DFT results

r²SCAN predicts that Ga3PSb2 [Imm2] (-2.4% biaxial strain in the (010) plane) has a lattice constant a of 4.077 Å, a lattice constant b of 12.69 Å, a lattice constant c of 5.751 Å, a density of 5.398 g/cm³, a mean distance to the nearest neighbour of 2.436 Å and a shortest distance from Ga to its first shell of neighbours of 2.351 Å.
PBEsol predicts that MgZnO2 [P3m1] (-1.5% uniaxial strain along [0001]) has a lattice constant a of 3.281 Å, a lattice constant c of 20.24 Å, a density of 4.282 g/cm³, a mean distance to the nearest neighbour of 1.972 Å, a shortest distance from Mg to its first shell of neighbours of 1.961 Å and a longest distance from Mg to its first shell of neighbours of 1.987 Å.
PBEsol predicts that monoclinic RuNiGe2 [P2_1, No. 4] ((010) plane strained biaxially by -0.8%) has a lattice constant a of 4.658 Å, a lattice constant b of 4.800 Å, a lattice constant c of 4.697 Å, a density of 9.645 g/cm³, a mean distance to the nearest neighbour of 2.412 Å and a shortest distance from Ru to its first shell of neighbours of 2.422 Å.
PBEsol gives alpha-NiS [P63/mmc] (-1.2% biaxial strain in the (0001) plane) a lattice constant a of 3.365 Å, a lattice constant c of 5.138 Å, a density of 5.983 g/cm³, a mean distance to the nearest neighbour of 2.329 Å, a shortest distance from Ni to its first shell of neighbours of 2.329 Å and a longest distance from Ni to its first shell of neighbours of 2.569 Å. In the lab, unstrained NiS (NiAs type, P63/mmc) shows a = 3.439, c = 5.348 Å and a density of 5.5 g/cm³.
r²SCAN predicts that antiperovskite Ca3SnO [Pm-3m] has a lattice constant a of 4.827 Å, a density of 3.765 g/cm³, a mean distance to the nearest neighbour of 2.613 Å, a shortest distance from Ca to its first shell of neighbours of 2.413 Å and a longest distance from Ca to its first shell of neighbours of 2.413 Å. When it is measured, a = 4.827 Å (single crystal, 295 K, single-crystal X-ray diffraction).
PBE gives monoclinic Y2ScInN4 [C2/m, No. 12] ((100) plane strained biaxially by +2%) a lattice constant a of 10.94 Å, a lattice constant b of 3.450 Å, a lattice constant c of 5.989 Å, a density of 5.872 g/cm³, a mean distance to the nearest neighbour of 2.369 Å and a shortest distance from N to its first shell of neighbours of 2.346 Å.
PBEsol predicts that Al2Cu [P-3m1] (+1% uniaxial strain along [1-100]) has a lattice constant a of 2.867 Å, a lattice constant c of 6.151 Å, a density of 4.483 g/cm³, a mean distance to the nearest neighbour of 2.546 Å, a shortest distance from Cu to its first shell of neighbours of 2.546 Å and a longest distance from Cu to its first shell of neighbours of 2.867 Å. In experiments on unstrained Al2Cu (θ, I4/mcm), the density is 4.36 g/cm³.
LDA predicts that tetragonal Pb5S4Se [I4/mmm, No. 139] has a lattice constant a of 4.168 Å, a lattice constant c of 29.45 Å, a density of 8.068 g/cm³, a mean distance to the nearest neighbour of 2.921 Å, a shortest distance from Pb to its first shell of neighbours of 2.904 Å and a longest distance from Pb to its first shell of neighbours of 3.011 Å.
PBE+D3(BJ) predicts that monoclinic Sb4SeTe5 [Cm, No. 8] (under 4 GPa) has a lattice constant a of 14.71 Å, a lattice constant b of 4.114 Å, a lattice constant c of 9.083 Å, a density of 7.287 g/cm³, a mean distance to the nearest neighbour of 2.846 Å and a shortest distance from Sb to its first shell of neighbours of 2.690 Å.
r²SCAN gives ZrTi3Si2Ge2 [Pm] (at 12 GPa) a lattice constant a of 5.029 Å, a lattice constant b of 3.604 Å, a lattice constant c of 7.056 Å, a density of 6.041 g/cm³, a mean distance to the nearest neighbour of 2.489 Å and a shortest distance from Si to its first shell of neighbours of 2.348 Å.
PBEsol gives orthorhombic MnFe2Pd4Ni5 [Pmm2, No. 25] ((100) plane strained biaxially by +1.2%) a lattice constant a of 3.632 Å, a lattice constant b of 3.734 Å, a lattice constant c of 10.97 Å, a density of 9.890 g/cm³, a mean distance to the nearest neighbour of 2.521 Å and a shortest distance from Mn to its first shell of neighbours of 2.586 Å.
r²SCAN gives tetragonal KBa4Sb3O [I4/mcm, No. 140] ((010) plane strained biaxially by -0.75%) a lattice constant a of 8.896 Å, a lattice constant c of 16.56 Å, a density of 4.916 g/cm³, a mean distance to the nearest neighbour of 2.862 Å, a shortest distance from K to its first shell of neighbours of 3.564 Å and a longest distance from K to its first shell of neighbours of 3.582 Å. In the lab, unstrained KBa4Sb3O (I4/mcm) shows a = 8.824, c = 16.594 Å.
PBEsol predicts that triclinic Hf3ZrO8 [P1, No. 1] (P1 chemical order, 50% hetero-pairs) has a lattice constant a of 5.090 Å, a lattice constant b of 5.172 Å, a lattice constant c of 5.257 Å, a density of 9.183 g/cm³ and a mean distance to the nearest neighbour of 2.070 Å.
PBEsol predicts that a sheet of Pt3TeS2Se3 has a lattice constant a of 6.375 Å, a mean distance to the nearest neighbour of 2.456 Å, a height between the outermost atoms of 2.795 Å, a shortest distance from S to its first shell of neighbours of 2.396 Å and a longest distance from S to its first shell of neighbours of 2.396 Å.
PBEsol gives monoclinic Ag2PdSn [Pm, No. 6] a lattice constant a of 5.124 Å, a lattice constant b of 4.644 Å, a lattice constant c of 5.781 Å, a density of 10.64 g/cm³, a mean distance to the nearest neighbour of 2.834 Å and a β of the conventional cell of 90.55 °.
r²SCAN gives trigonal Zn2SSe [P3m1, No. 156] ((0001) plane strained biaxially by +0.8%) a lattice constant a of 3.933 Å, a lattice constant c of 12.76 Å, a density of 4.697 g/cm³, a mean distance to the nearest neighbour of 2.378 Å, a shortest distance from Se to its first shell of neighbours of 2.430 Å and a longest distance from Se to its first shell of neighbours of 2.460 Å.
PBE predicts that orthorhombic HfNiGe2 [Pmc2_1, No. 26] ((001) plane strained biaxially by +0.5%) has a lattice constant a of 3.144 Å, a lattice constant b of 6.773 Å, a lattice constant c of 6.254 Å, a density of 9.538 g/cm³, a mean distance to the nearest neighbour of 2.508 Å and a shortest distance from Ni to its first shell of neighbours of 2.409 Å.
LDA gives hexagonal Au3Sn [P-6m2, No. 187] a lattice constant a of 3.007 Å, a lattice constant c of 9.459 Å, a density of 15.91 g/cm³ and a mean distance to the nearest neighbour of 2.895 Å.
PBE predicts that Sr2PdO3 [Immm] has a lattice constant a of 3.586 Å, a lattice constant b of 4.032 Å, a lattice constant c of 12.89 Å, a density of 5.875 g/cm³ and a mean distance to the nearest neighbour of 2.189 Å. In the lab, it shows a = 3.534, b = 3.982, c = 12.841 Å (single crystal, 296 K, single-crystal X-ray diffraction, on the paper's own axes) and a density of 6.06 g/cm³ (X-ray density, X-ray powder diffraction).
r²SCAN predicts that orthorhombic LuAgSe2 [P2_12_12_1, No. 19] has a lattice constant a of 4.147 Å, a lattice constant b of 6.809 Å, a lattice constant c of 13.58 Å, a density of 7.636 g/cm³ and a mean distance to the nearest neighbour of 2.734 Å. In the lab, it shows a density of 7.64 g/cm³ (orthorhombic, AgErSe2 type, X-ray density).
PBE+U predicts that Cu2Cr6B4O17 [Cm] has a lattice constant a of 15.39 Å, a lattice constant b of 6.092 Å, a lattice constant c of 10.95 Å and a β of the conventional cell of 134.7 °.
PBE gives orthorhombic InGaSeTe [Fmmm, No. 69] ([100] axis strained uniaxially by +2.4%) a lattice constant a of 6.800 Å, a lattice constant b of 11.69 Å, a lattice constant c of 11.91 Å, a density of 5.490 g/cm³, a mean distance to the nearest neighbour of 2.761 Å and a shortest distance from Ga to its first shell of neighbours of 2.476 Å.
PBE+U gives tetragonal CsKNiF4 [P4/mmm, No. 123] a lattice constant a of 4.169 Å and a lattice constant c of 14.28 Å.
PBE gives GaN ((11-20) plane strained biaxially by -1.5%) a lattice constant a of 3.189 Å, a lattice constant c of 5.163 Å, a density of 6.040 g/cm³, a mean distance to the nearest neighbour of 1.951 Å, a shortest distance from Ga to its first shell of neighbours of 1.951 Å and a longest distance from Ga to its first shell of neighbours of 1.958 Å. Experimentally, unstrained GaN (hexagonal, P63mc) has a = 3.189, c = 5.186 Å. Experimentally, unstrained GaN (wurtzite, P63mc) has a density of 6.15 g/cm³.
LDA predicts that SrFe2PbO6 [P4/mmm] (at 4 GPa) has a lattice constant a of 3.739 Å, a lattice constant c of 7.473 Å, a density of 7.988 g/cm³, a mean distance to the nearest neighbour of 2.019 Å, a shortest distance from Sr to its first shell of neighbours of 2.627 Å and a longest distance from Sr to its first shell of neighbours of 2.644 Å.
PBEsol predicts that rhombohedral Be2Zn3S3Se2 [R3m, No. 160] ((0001) plane strained biaxially by -2.25%) has a lattice constant a of 3.636 Å, a lattice constant c of 46.57 Å, a density of 4.375 g/cm³, a mean distance to the nearest neighbour of 2.242 Å, a shortest distance from S to its first shell of neighbours of 2.188 Å and a longest distance from S to its first shell of neighbours of 2.311 Å.
PBEsol predicts that hexagonal SiO2 [P6_422, No. 181] ((0001) plane strained biaxially by -0.8%) has a lattice constant a of 5.045 Å, a lattice constant c of 5.620 Å, a density of 2.416 g/cm³, a mean distance to the nearest neighbour of 1.615 Å, a shortest distance from Si to its first shell of neighbours of 1.615 Å and a longest distance from Si to its first shell of neighbours of 1.615 Å. Experiment gives unstrained SiO2 (high-quartz, P6222) a = 5.038, c = 5.46 Å. Experiment gives unstrained SiO2 (β-quartz, P6222) a density of 2533 kg/m³ (high-temperature phase).
PBE predicts that a sheet of As2Se3 has a lattice constant a of 3.775 Å, a lattice constant b of 9.707 Å, a mean distance to the nearest neighbour of 2.520 Å and a height between the outermost atoms of 5.784 Å.
r²SCAN predicts that monoclinic Ti2NbVN4 [C2/m, No. 12] ((100) plane strained biaxially by +0.8%) has a lattice constant a of 9.965 Å, a lattice constant b of 3.030 Å, a lattice constant c of 5.249 Å, a density of 6.293 g/cm³, a mean distance to the nearest neighbour of 2.075 Å and a shortest distance from Nb to its first shell of neighbours of 2.148 Å.
PBE predicts that tetragonal TiTaN2 [P4/mmm, No. 123] has a lattice constant a of 3.075 Å, a lattice constant c of 4.324 Å, a density of 10.43 g/cm³ and a mean distance to the nearest neighbour of 2.162 Å.
PBE gives Heusler TiCo2Sn a lattice constant a of 6.087 Å, a density of 8.376 g/cm³, a mean distance to the nearest neighbour of 2.636 Å, a shortest distance from Ti to its first shell of neighbours of 2.636 Å and a longest distance from Ti to its first shell of neighbours of 2.636 Å. Experimentally, TiCo2Sn (Fm-3m) has a = 6.07 Å (L2_1 full Heusler) and a density of 8.49 g/cm³ (AlCu2Mn type, X-ray density).
PBEsol predicts that vacancy-ordered layered perovskite Cs3Bi2Br9 ([1-100] axis strained uniaxially by +1.5%) has a lattice constant a of 7.994 Å, a lattice constant c of 9.770 Å, a density of 4.761 g/cm³, a mean distance to the nearest neighbour of 3.031 Å and a mean transverse strain of -0.387 %. Experimentally, unstrained Cs3Bi2Br9 (P-3m1) has a density of 4.65 g/cm³. Experimentally, unstrained Cs3Bi2Br9 (trigonal (I), P-3m1) has a = 7.969, c = 9.858 Å (300 K, powder XRD).